Simulation summary

hybrid DFT (HSE06) gives La3AlO (Pm-3m) a density of states within about 0.2 eV of the Fermi level of 0.327 states/eV per atom.
DFT (PBEsol) gives ErOF (erbium oxyfluoride) (P4/nmm) a calculated band gap of 0.21 eV.
r2SCAN+rVV10 gives Al3In2NAs4 (Imm2) (remark: doubtful: the gap is so narrow that the bands may be crossed or inverted) a calculated band gap of 0.06 eV.
In experiments on TiSe2 (P-3m1), the volume is 21.80 Å³/atom (diffraction). DFT (LDA) gives 1T-titanium diselenide (P-3m1) a volume of 19.8 Å³/atom.